DFT results

- SnSb2Te4 (space group R-3m, no. 166): rVV10 volume 34.1 Å³ per atom [experiment: volume = 31.94 Å³/atom (diffraction)]
- GaAl5P6 (space group C222, no. 21): HSE06 hybrid DFT calculated widest gap near the Fermi level 2.334 eV, calculated gap between filled and empty levels 2.334 eV
- TiTa3Mo4 (space group Cmm2), Hf substituting for Mo (site 4 of 4), 25% Hf: DFT (PBEsol) lattice constant a 3.211 Å, lattice constant b 4.717 Å, lattice constant c 17.84 Å, mean distance from the doped site to its 14 nearest neighbours 3.061 Å, change in volume per atom 4.171 %
- La2PbSnO6 (space group R-3, no. 148): HSE06@PBE calculated widest gap near the Fermi level 3.732 eV, calculated gap between filled and empty levels 3.732 eV
- GeSiN2O(010) surface (space group Cc, no. 9), 11.4 Å thin film: DFT (PBE) ionization potential 6.60 eV
- tungsten mononitride(11-20) surface (space group P63mc, no. 186), 5.8 Å thin film: DFT (PBEsol) surface energy 1.68 J/m²
- MnP-type platinum silicide(001) surface, 11.9 Å thin film: DFT (PBEsol) density of states within about 0.2 eV of the Fermi level 0.318 states/eV per atom
- Ta2VC3 (space group Immm): SevenNet-0 (machine-learned potential) lowest optical phonon at the zone centre (negative if imaginary) 85.15 cm⁻¹